First-principles data

PtNiGeSi (Pmn21), (100) face, 3.5 Å thick by GGA-PBE => work function 4.82 eV
ordered Mg0.5Zn0.5O (Cm), (010) face, 8.2 Å thick by GGA-PBE => ionization potential 5.65 eV
PtS2 (P-3m1), sheet, 1 layer by LDA => calculated smallest direct gap 1.845 eV
Ga4AlIn3P8 (Pm) by r²SCAN (remark: doubtful: it includes the strain energy of another functional's geometry) => energy of mixing from GaAlP2 and GaInP2 in the Pm structure 2.213 meV/atom
Sn3S5Se (Cm), ultrathin sheet, N = 2 layers by PBE+D3(BJ) (remark: doubtful) => electron affinity 5.12 eV
tetrataenite (NiFe), (110) face, 3.6 Å thick by GGA-PBE => net magnetic moment 1.82 μB per atom
KRbAu2 (Fm-3m), (110) surface, 14.5 Å film by PBE+D3 (remark: doubtful: the gap is so narrow that the bands may be crossed or inverted) => calculated band gap 0.03 eV
romarchite (SnO), ultrathin sheet, N = 3 layers by PBE+D3(BJ) => cleavage energy 0.57 J/m²
Ge2InSbTe5 (P3m1), neutral O interstitial, 36-atom cell by r²SCAN => density of states within about 0.4 eV of the Fermi level 0.297 states/eV per atom
LiMnPO4 (I-4), Cu substituting for Mn, 1 in 5 by GGA-PBEsol => lattice constant a 4.857 Å, lattice constant c 7.232 Å, mean distance from the doped site to its 4 nearest neighbours 2.026 Å, change in volume per atom -1.706 %
TiNiSi2 (Pmn21), (100) surface, 7.6 Å film by r²SCAN (remark: doubtful: it includes the strain energy of another functional's geometry) => surface energy 1.49 J/m²
β-Y2Si2O7 (C2/m), (110) surface, 5.4 Å film by PBE0@PBE => calculated smallest direct gap 6.145 eV
Li2SeS (P63mc) by LDA => volume 16.6 Å³ per atom
MoCrS2Se2 (P3m1) by r²SCAN+rVV10 => calculated gap between filled and empty levels 0.070 eV
Ru2GeSi (P4/mmm) by LAK => density of states within about 0.4 eV of the Fermi level 0.168 states/eV per atom
In2AlGa2As5 (P1) by LDA => volume 24.5 Å³ per atom
rutile TiO2 (P42/mnm), (100) face, 4.6 Å thick by r²SCAN => surface energy 0.91 J/m² [measured: TiO2 (rutile, P42/mnm): mean surface energy 2.2 J/m² (surface enthalpy)]
TiWTe8 (P422) by GGA-PBEsol => lattice constant a 6.409 Å, lattice constant c 6.756 Å, density 7.494 g/cm³, mean distance to the nearest neighbour 2.811 Å, shortest distance between two atoms 2.807 Å
layered LiMoO2 (R-3m) by PET-MAD-S 1.6 (machine-learned potential) => volume 8.9 Å³ per atom
ScLuAl2O6 (P-3m1), N substituting for O (site 1 of 3), 1 in 18 by SevenNet-0 (machine-learned potential) => substitution energy 5.20 eV
Ca3SiO (Pm-3m) by MACE-MPA-0 (machine-learned potential) => bulk modulus 56 GPa
face-centered cubic Al, (110) face, 7.1 Å thick by GGA-PBEsol => mean distance to the nearest neighbour 2.772 Å, distance between the film's outermost nuclei 5.515 Å, shortest distance between two atoms 2.757 Å
SrBi2O6 (P-31m) by GGA-PBEsol => shear modulus (Hill average) 35.84 GPa, Young's modulus (Hill average) 93.46 GPa, elastic constant C11 171.2 GPa, elastic constant C12 90.49 GPa, elastic constant C13 47.18 GPa, elastic constant C33 80.16 GPa
FeTeO4F (C2/c) by SevenNet-0 (machine-learned potential) (remark: not the ground state) => volume 14.9 Å³ per atom
Si5GeP6, sheet by GLLB-SC => calculated band gap 2.98 eV
Ti4FeCo3 (Im-3m) by PET-OMat-S (machine-learned potential) => bulk modulus 158 GPa
Hf2TiNbN4 (P2/m), Bi_{Hf} (site 2 of 2), 1/8 substitution by PET-OMat-S (machine-learned potential) => substitution energy 7.97 eV
CdSnAsP (I212121) by HSE06 => calculated band gap 0.58 eV
AgInTe2 (I-42d) by r²SCAN => volume 34.1 Å³ per atom [measured: volume 33.02 Å³/atom (diffraction)]
LiCo2O4 (Imma), Cu_{Li}, 1/4 substitution by GGA-PBEsol => lattice constant a 5.579 Å, lattice constant b 5.633 Å, lattice constant c 8.062 Å, mean distance from the doped site to its 6 nearest neighbours 1.979 Å, change in volume per atom 0.864 %
stishovite (SiO2) (P42/mnm), neutral Si vacancy, 24-atom cell, O-rich by LDA => formation energy 5.19 eV
MoB (I41/amd) by GGA-PBEsol => density of states within about 0.4 eV of the Fermi level 0.337 states/eV per atom